Calculated properties

Calculations on 2H-indium arsenide (+0.5% isotropic strain within the (0001) plane) with DFT (PBEsol) yield an a-axis length of 4.310 angstrom, a c of 7.028 angstrom, a crystallographic density D$_{x}$ of 5.575 g/cm^3, an avg. NN distance r$_{NN}$ of 2.637 angstrom, a shortest In–neighbor distance in the first coordination shell of 2.637 angstrom and a maximum distance from In to its first-shell neighbors of 2.640 angstrom. As measured, unstrained InAs (F-43m) has a density of 5.7 g/cm³. As measured, unstrained InAs (wurtzite, P63mc) has a = 4.274 Å. With DFT (PBEsol), we obtain for Sc$_{2}$InBN$_{4}$ (space group Cm, #8) an a-axis length of 11.40 angstrom, a b of 3.434 angstrom, a c of 5.737 angstrom, a crystallographic density D$_{x}$ of 4.570 g/cm^3, an avg. NN distance r$_{NN}$ of 1.832 angstrom and an angle β between the conventional lattice vectors a and c of 118.5 deg. Calculations on Zn2SnGeO6 (space group R3) with DFT (PBEsol) yield an a-axis length of 5.154 angstrom, a c of 13.57 angstrom, a crystallographic density D$_{x}$ of 6.670 g/cm^3 and an avg. NN distance r$_{NN}$ of 1.945 angstrom. Calculations on NiPdPt$_{2}$Co$_{2}$ (space group C2/m, #12) (at 1.5 gigapascals) with DFT (PBE) yield an a-axis length of 8.262 angstrom, a b of 3.805 angstrom, a c of 5.289 angstrom, a crystallographic density D$_{x}$ of 14.03 g/cm^3, an avg. NN distance r$_{NN}$ of 2.625 angstrom and a shortest Ni–neighbor distance in the first coordination shell of 2.641 angstrom. Calculations on Ta4Ni2B (space group Fd-3m) with DFT (PBE) yield an a-axis length of 11.78 angstrom. With DFT (PBEsol), we obtain for YbMn$_{2}$SbBi (space group P3m1, #156) (+0.8% [0001] uniaxial strain) an a-axis length of 4.379 angstrom, a c of 7.399 angstrom, a crystallographic density D$_{x}$ of 8.293 g/cm^3, an avg. NN distance r$_{NN}$ of 2.738 angstrom, a shortest Yb–neighbor distance in the first coordination shell of 3.121 angstrom and a maximum distance from Yb to its first-shell neighbors of 3.152 angstrom. Calculations on Sn$_{2}$CuPt (space group P$\bar{3}$m1, #164) (-0.8% isotropic strain within the (0001) plane) with DFT (PBEsol) yield an a-axis length of 4.095 angstrom, a c of 5.249 angstrom, a crystallographic density D$_{x}$ of 10.80 g/cm^3, an avg. NN distance r$_{NN}$ of 2.660 angstrom, a shortest Cu–neighbor distance in the first coordination shell of 2.625 angstrom and a maximum distance from Cu to its first-shell neighbors of 2.696 angstrom. With PBE+D3(BJ), we obtain for Ta2WMoSe8 (space group P3m1) (-1.5% biaxial strain in the (0001) plane) an a-axis length of 3.303 angstrom, a c of 25.50 angstrom, a crystallographic density D$_{x}$ of 8.778 g/cm^3, an avg. NN distance r$_{NN}$ of 2.554 angstrom, a shortest Ta–neighbor distance in the first coordination shell of 2.572 angstrom and a maximum distance from Ta to its first-shell neighbors of 2.572 angstrom. With DFT (PBE), we obtain for nickel disilicide (space group Fm$\bar{3}$m, #225) an a-axis length of 5.445 angstrom, a crystallographic density D$_{x}$ of 4.727 g/cm^3, an avg. NN distance r$_{NN}$ of 2.358 angstrom, a shortest Si–neighbor distance in the first coordination shell of 2.358 angstrom and a maximum distance from Si to its first-shell neighbors of 2.358 angstrom. Experimentally, it has a = 5.395 Å (fluorite) and a density of 4.83 g/cm³. With r2SCAN meta-GGA, we obtain for Nb$_{3}$HfO$_{8}$ (space group Immm, #71) an a-axis length of 6.056 angstrom, a b of 6.815 angstrom, a c of 6.965 angstrom, a crystallographic density D$_{x}$ of 6.761 g/cm^3, an avg. NN distance r$_{NN}$ of 2.022 angstrom and a shortest Hf–neighbor distance in the first coordination shell of 2.087 angstrom. With PBE+D3(BJ), we obtain for Mg$_{3}$H$_{4}$O$_{5}$ (space group P$\bar{3}$m1, #164) (+2.4% [1$\bar{1}$00] uniaxial strain) an a-axis length of 3.141 angstrom, a c of 11.86 angstrom, a crystallographic density D$_{x}$ of 2.614 g/cm^3, an avg. NN distance r$_{NN}$ of 1.344 angstrom, a shortest O–neighbor distance in the first coordination shell of 0.969 angstrom and a maximum distance from O to its first-shell neighbors of 2.213 angstrom. With DFT (PBE), we obtain for OsNa$_{2}$O$_{4}$ (space group P$\bar{6}$2m, #189) (-1.2% isotropic strain within the (0001) plane) an a-axis length of 9.580 angstrom, a c of 3.211 angstrom, a crystallographic density D$_{x}$ of 5.861 g/cm^3, an avg. NN distance r$_{NN}$ of 2.038 angstrom, a shortest Na–neighbor distance in the first coordination shell of 2.275 angstrom and a maximum distance from Na to its first-shell neighbors of 2.798 angstrom. Experimentally, unstrained OsNa2O4 (hexagonal, P-62m) has a = 9.613, c = 3.157 Å (powder, 300 K, synchrotron XRD). Calculations on Si$_{6}$C$_{5}$Ge (space group P31m, #157) with r2SCAN meta-GGA yield an a-axis length of 5.556 angstrom, a c of 5.276 angstrom, a crystallographic density D$_{x}$ of 3.546 g/cm^3 and an avg. NN distance r$_{NN}$ of 1.938 angstrom. With r2SCAN meta-GGA, we obtain for an ultrathin sheet of ordered In$_{0.75}$Ga$_{0.25}$Se$_{0.75}$S$_{0.25}$ an a-axis length of 3.912 angstrom, a b of 6.807 angstrom, an avg. NN distance r$_{NN}$ of 2.543 angstrom, a vertical height h between the lowest and highest atoms of 5.347 angstrom, a shortest In–neighbor distance in the first coordination shell of 2.572 angstrom and a maximum distance from In to its first-shell neighbors of 2.775 angstrom. Calculations on ZrTiC (space group R3m) with DFT (PBE) yield an a-axis length of 3.219 angstrom, a c of 15.25 angstrom, a crystallographic density D$_{x}$ of 5.498 g/cm^3 and an avg. NN distance r$_{NN}$ of 2.186 angstrom. Calculations on ordered In$_{0.8}$Ga$_{0.2}$P$_{0.8}$As$_{0.2}$ (space group Cm, #8) (+2% isotropic strain within the (001) plane) with DFT (PBEsol) yield an a-axis length of 21.88 angstrom, a b of 4.201 angstrom, a c of 5.707 angstrom, a crystallographic density D$_{x}$ of 4.788 g/cm^3, an avg. NN distance r$_{NN}$ of 2.497 angstrom and a shortest As–neighbor distance in the first coordination shell of 2.608 angstrom. With DFT (PBEsol), we obtain for Al$_{6}$WZr (space group C2/m, #12) (-1% isotropic strain within the (001) plane) an a-axis length of 9.303 angstrom, a b of 3.806 angstrom, a c of 7.735 angstrom, a crystallographic density D$_{x}$ of 5.785 g/cm^3, an avg. NN distance r$_{NN}$ of 2.692 angstrom and a shortest W–neighbor distance in the first coordination shell of 2.672 angstrom. Calculations on lanthanum oxide (space group P$\bar{3}$m1, #164) with DFT-LDA yield an a-axis length of 3.885 angstrom, a c of 5.950 angstrom, a crystallographic density D$_{x}$ of 6.957 g/cm^3, an avg. NN distance r$_{NN}$ of 2.403 angstrom, a shortest O–neighbor distance in the first coordination shell of 2.336 angstrom and a maximum distance from O to its first-shell neighbors of 2.671 angstrom. In experiments on it, a = 3.938, c = 6.136 Å (hexagonal, precipitate in Ti alloy) and the density is 6.51 g/cm³ (approximate). With DFT (PBEsol), we obtain for Sn$_{2}$AlAuO$_{6}$ (space group Pmm2, #25) (at 5 gigapascals) an a-axis length of 3.385 angstrom, a b of 9.191 angstrom, a c of 3.948 angstrom, a crystallographic density D$_{x}$ of 7.535 g/cm^3, an avg. NN distance r$_{NN}$ of 1.964 angstrom and an average distance from the Sn site to its 5 nearest neighbors of 2.015 angstrom. Calculations on Pt$_{2}$Mn$_{3}$W$_{3}$ (space group P$\bar{6}$m2, #187) (+3% isotropic strain within the (11$\bar{2}$0) plane) with DFT (PBEsol) yield an a-axis length of 5.562 angstrom, a c of 4.364 angstrom, a crystallographic density D$_{x}$ of 16.15 g/cm^3, an avg. NN distance r$_{NN}$ of 2.564 angstrom, a shortest Mn–neighbor distance in the first coordination shell of 2.451 angstrom and a maximum distance from Mn to its first-shell neighbors of 3.078 angstrom. With DFT (PBE), we obtain for WTiN (space group P3m1, #156) (+3% [0001] uniaxial strain) an a-axis length of 2.979 angstrom, a c of 4.848 angstrom, a crystallographic density D$_{x}$ of 10.95 g/cm^3, an avg. NN distance r$_{NN}$ of 2.105 angstrom, a shortest Ti–neighbor distance in the first coordination shell of 2.086 angstrom and a maximum distance from Ti to its first-shell neighbors of 2.086 angstrom. Calculations on CuHgAs (space group P4/nmm, #129) (at 3 gigapascals) with DFT (PBE) yield an a-axis length of 3.892 angstrom, a c of 7.254 angstrom, a crystallographic density D$_{x}$ of 10.25 g/cm^3, an avg. NN distance r$_{NN}$ of 2.491 angstrom, a shortest Hg–neighbor distance in the first coordination shell of 2.752 angstrom and a maximum distance from Hg to its first-shell neighbors of 2.860 angstrom. Calculations on Ni5Ga3 (space group Cmmm) (+1% uniaxial strain along [001]) with DFT (PBEsol) yield an a-axis length of 6.624 angstrom, a b of 7.417 angstrom, a c of 3.732 angstrom, a crystallographic density D$_{x}$ of 9.104 g/cm^3, an avg. NN distance r$_{NN}$ of 2.434 angstrom and a shortest Ni–neighbor distance in the first coordination shell of 2.381 angstrom. In experiments on Ni5Ga3 (Cmmm), a = 6.72, b = 7.53, c = 3.77 Å (diffraction, on the paper's own axes). Calculations on ordered BaZr$_{0.5}$Ti$_{0.5}$Se$_{3}$ (space group P$\bar{3}$m1, #164) with DFT (PBEsol) yield an a-axis length of 7.017 angstrom, a c of 6.118 angstrom, a crystallographic density D$_{x}$ of 5.649 g/cm^3, an avg. NN distance r$_{NN}$ of 2.763 angstrom, a shortest Zr–neighbor distance in the first coordination shell of 2.651 angstrom and a maximum distance from Zr to its first-shell neighbors of 2.651 angstrom. With DFT (PBE), we obtain for orthorhombic platinum silicide (+1.2% isotropic strain within the (001) plane) an a-axis length of 5.731 angstrom, a b of 3.678 angstrom, a c of 5.930 angstrom, a crystallographic density D$_{x}$ of 11.86 g/cm^3, an avg. NN distance r$_{NN}$ of 2.446 angstrom and a shortest Si–neighbor distance in the first coordination shell of 2.446 angstrom. As measured, PtSi (Pnma) has a = 5.595, b = 3.603, c = 5.932 Å (diffraction, on the paper's own axes). As measured, unstrained PtSi (MnP type, Pnma) has a density of 12.394 g/cm³ (X-ray density). Calculations on a 2D form of Sb2SSeTe with DFT (PBE) yield an a-axis length of 4.098 angstrom, an avg. NN distance r$_{NN}$ of 2.878 angstrom, a vertical height h between the lowest and highest atoms of 6.886 angstrom, a shortest Te–neighbor distance in the first coordination shell of 2.981 angstrom and a maximum distance from Te to its first-shell neighbors of 2.981 angstrom. With DFT (PBEsol), we obtain for paraelectric lithium niobate (at 8 gigapascals) an a-axis length of 5.105 angstrom, a c of 13.42 angstrom, a crystallographic density D$_{x}$ of 4.863 g/cm^3, an avg. NN distance r$_{NN}$ of 1.913 angstrom, a shortest Nb–neighbor distance in the first coordination shell of 1.961 angstrom and a maximum distance from Nb to its first-shell neighbors of 1.961 angstrom. Measurements on LiNbO3 (R-3c) at ambient pressure find a = 5.138, c = 13.499 Å (diffraction). Measurements on LiNbO3 (R3c) at ambient pressure find a density of 4644 kg/m³ (single crystal, 277 K). Calculations on HfCo6Ge4Si2 (space group P-6m2) (+1% biaxial strain in the (11-20) plane) with r2SCAN meta-GGA yield an a-axis length of 4.990 angstrom, a c of 7.658 angstrom, a crystallographic density D$_{x}$ of 8.910 g/cm^3, an avg. NN distance r$_{NN}$ of 2.408 angstrom, a shortest Si–neighbor distance in the first coordination shell of 2.373 angstrom and a maximum distance from Si to its first-shell neighbors of 2.396 angstrom. Calculations on ordered Sc$_{0.5}$Ga$_{0.5}$N (space group R$\bar{3}$m, #166) (-1% isotropic strain within the (0001) plane) with DFT (PBE) yield an a-axis length of 3.110 angstrom, a c of 15.02 angstrom, a crystallographic density D$_{x}$ of 5.650 g/cm^3, an avg. NN distance r$_{NN}$ of 2.176 angstrom, a shortest Sc–neighbor distance in the first coordination shell of 2.216 angstrom and a maximum distance from Sc to its first-shell neighbors of 2.216 angstrom. With DFT (PBE), we obtain for NbTiCSi (space group R3m, #160) an a-axis length of 3.083 angstrom, a c of 19.95 angstrom, a crystallographic density D$_{x}$ of 5.489 g/cm^3 and an avg. NN distance r$_{NN}$ of 2.290 angstrom. With r2SCAN meta-GGA, we obtain for Mo$_{2}$BiTlO$_{6}$ (space group Pmm2, #25) an a-axis length of 4.164 angstrom, a b of 8.078 angstrom, a c of 3.914 angstrom, a crystallographic density D$_{x}$ of 8.845 g/cm^3 and an avg. NN distance r$_{NN}$ of 2.105 angstrom. Calculations on Pd$_{4}$Y$_{3}$ (space group R$\bar{3}$, #148) with r2SCAN meta-GGA yield an a-axis length of 13.20 angstrom, a c of 5.727 angstrom, a crystallographic density D$_{x}$ of 7.980 g/cm^3 and an avg. NN distance r$_{NN}$ of 2.849 angstrom.